Experimentally, SiC (P3m1) has a volume of 10.35 Å³/atom (diffraction). We ran PET-MAD-S 1.6 (machine-learned potential) on 14H-SiC (P3m1) and found that its average volume per atom is 10.4 Å3/atom.
When B2 TiZn (Pm-3m) is calculated with PET-MAD-S 1.6 (machine-learned potential), the average volume per atom is 15.3 Å3/atom.